DFT results

Crystal  Space group  Case  Method  Calculated band gap [eV]  measured
SiTe3Y  P-31m  -  HISS  1.8  -
NiMo3Al2B4 (nickel molybdenum aluminum boride)  Cm  -  SOGGA  0.0  -
Nb-Mo compound Nb4Mo  -  slab cut parallel to the (110) plane, parent-cubic {310} orientation, thickness of about 10 Å, with replacement of the outermost niobium by nickel  HSE06  0.0  -
BaIn2O4 (barium indium oxide)  P2_1/m  -  GW (G0W0@HSE06)  4.2  BaIn2O4 (monoclinic, P21/c): band gap = 2.8 eV (powder, diffuse reflectance)